matlockite (PbFCl), P = 1 GPa
functional: PBE
remark: doubtful
orientationally averaged effective hole mass (harmonic average): 1.522 m_e

ordered Zr0.25Ti0.75O2 in Immm, +2% (001) biaxial strain
functional: PET-OMat-S (machine-learned potential)
cell volume per atom: 12 Å³/atom

V2O2Te in I41md
functional: LDA+U
electronic density of states near the Fermi level (within about 0.2 eV): 0.357 states/eV per atom
spin polarization near the Fermi level: 70.93 %
largest atomic spin magnetic moment: 1.877 μB

HfZrGeSnO8 in I-4
functional: SevenNet-0 (machine-learned potential)
lowest optical phonon frequency at Γ (imaginary shown as negative): 49.65 cm⁻¹

TaAs in P63mc
functional: MACE-MPA-0 (machine-learned potential)
energy relative to the I41md phase: 587.3 meV atom⁻¹

Ni3Hg2Ga in P4/mmm, ε_[110] = +1.5%, uniaxial
functional: PBE
cell volume per atom: 15 Å³/atom

Er2V3Cu9P7 in Pm
functional: PBE
a-axis length: 9.487 Å
b lattice parameter: 3.696 Å
lattice constant c: 9.493 Å
conventional-cell β: 119.9 deg

Mg3CdZn2S6 in P3m1
functional: PET-OMat-S (machine-learned potential)
cell volume per atom: 23 Å³/atom

Rb6GaAlO6 in Cm, -1.2% (001) biaxial strain
functional: HSE06@PBE
calculated E_gap: 4.0 eV

ZrN in P63/mmc, +3% (0001) biaxial strain, out-of-plane dimension fixed
functional: PBEsol
calculated E_gap: 0.0 eV
experiment: unstrained ZrN (Fm-3m): band gap 0 eV (a metal, no gap)

GdYPt2Pb2 in R3m
functional: PBEsol
electronic density of states near the Fermi level (within about 0.2 eV): 1.094 states/eV per atom
spin polarization near the Fermi level: -11.54 %
largest atomic spin magnetic moment: 6.853 μB

Al2B2N3Sb in Amm2
functional: LDA
calculated E_gap: 0.0 eV

rock-salt ZrC in Fm-3m
functional: PET-MAD-S 1.6 (machine-learned potential)
ΔEf: -1.1 eV/atom
experiment: formation enthalpy -184.6 kJ/mol (fcc, 298 K)

VWS2Se2 in P3m1
functional: PBE+D3(BJ)
ΔEf: -0.8 eV/atom

InSbSTe2, 2D slab
functional: HSE03
calculated E_gap: 0.8 eV

Hf3Si3N8 in C2, P = 5 GPa
functional: r2SCAN
distance from N to its farthest first-shell neighbor: 1.844 Å
ΔV/V: -2.511 %

Hf4C3N in R-3m
functional: PBE
cell volume per atom: 12 Å³/atom

SrMgI4 in R-3m
functional: LDA
calculated E_gap: 1.6 eV

cotunnite-type MgH2
functional: PBEsol
cell volume per atom: 8 Å³/atom
experiment: MgH2 (P42/mnm): volume 10.27 Å³/atom (diffraction)

Sc3In2N5 in I4/mmm, +0.5% biaxial strain in the (001) plane
functional: PBE
lowest optical phonon frequency at Γ (imaginary shown as negative): 101.1 cm⁻¹

B2 HfOs
functional: MACE-MPA-0 (machine-learned potential)
isotropic shear modulus μ (Hill approximation): 115.7 GPa
VRH Young's modulus: 298.3 GPa
elastic modulus C11: 386.0 GPa
elastic modulus C12: 160.5 GPa
elastic modulus C44: 117.7 GPa
Poisson's ratio νH in the Hill approximation: 0.289

wurtzite AlSb, -0.5% (11-20) biaxial strain
functional: AM05
effective mass of electrons: 0.15 m_e
experiment: unstrained AlSb (F-43m): electron mass 0.3 m_e (approximate)

α-Ta5Si3 in I4/mcm, +0.5% (001) biaxial strain
functional: LDA
a-axis length: 6.510 Å
lattice constant c: 11.71 Å
theoretical density: 13.24 g/cm³
average nearest-neighbor distance: 2.547 Å
d_min(Si–first shell): 2.400 Å
distance from Si to its farthest first-shell neighbor: 2.928 Å
experiment: unstrained Ta5Si3 (I4/mcm): density 13.06 g/cm³ (X-ray); unstrained Ta5Si3 (α, Cr5B3 type, I4/mcm): a = 6.516, c = 11.873 Å

GeSiS2Se2 in C2, C2 atomic arrangement with 50% mixed pairs
functional: PET-OMAD-S (machine-learned potential)
K0: 21 GPa

CsTlBr3 in Fm-3m, on the lattice of CsTlCl3
functional: PBE
average nearest-neighbor distance: 3.048 Å
average distance from the Br site to the atoms in its nearest-neighbour shell: 2.803 Å

B2NP in R3m, ε_[0001] = +1.6%, uniaxial
functional: PBEsol
remark: without LO-TO splitting
highest-frequency Γ mode without LO–TO splitting: 951 cm⁻¹

BaSrHf2O6 in P4/mmm, P = 4.5 GPa
functional: r2SCAN
remark: doubtful
a-axis length: 5.802 Å
lattice constant c: 4.100 Å
average nearest-neighbor distance: 2.219 Å
Hf-site bond length averaged over the 6 nearest neighbours: 2.051 Å

Rb2AgTiF6 in Fm-3m
functional: PBE
cell volume per atom: 18 Å³/atom

Cu3Co in Pmm2
functional: PET-OMat-S (machine-learned potential)
K0: 155 GPa

Ge2Bi2Te5 in R3m, +1% biaxial strain in the (0001) plane
functional: LDA
cell volume per atom: 31 Å³/atom

Ba2SrTi3O9 in Cm, +2.25% (001) biaxial strain
functional: rigid-ion Morse (force field)
remark: doubtful
E(ε) − E(0): 8.207 meV atom⁻¹
mean in-plane stress (negative in compression): 4.476 GPa

fcc Fe in Fm-3m
functional: PBE
remark: not the ground state
theoretical density: 8.688 g/cm³
average nearest-neighbor distance: 2.471 Å
a-axis length: 3.495 Å
Fe-site bond length averaged over the 12 nearest neighbours: 2.471 Å
experiment: density 7.65 g/cm³ (γ, fcc, high-temperature phase), a = 3.65 Å (fcc, phase stable above 912 C)